rhombohedral MgSc2SnO6 [R3] (at a pressure of 8 GPa) was studied in PBEsol, where its computed smallest direct gap equals 4.071 eV.
orthorhombic InAlPSb [Pmm2] (at the lattice parameters of InAlAsSb) was studied in PBEsol (remark: doubtful: the gap is so narrow that the bands may be crossed or inverted), where its computed smallest direct gap equals 0.093 eV.
monoclinic AgCNS was studied in HSE06, where its volume equals 19 Å³ per atom. When it is measured, the volume is 18.00 Å³/atom (293 K, diffraction).
Within vdW-DF, orthorhombic BaCaV2Ni2Sb4 [C222] is found to have a density of states within about 0.4 eV of the Fermi level of 0.680 states/eV per atom, a spin polarisation near the Fermi level of 28.18 % and a largest spin moment on one atom of 1.817 μB.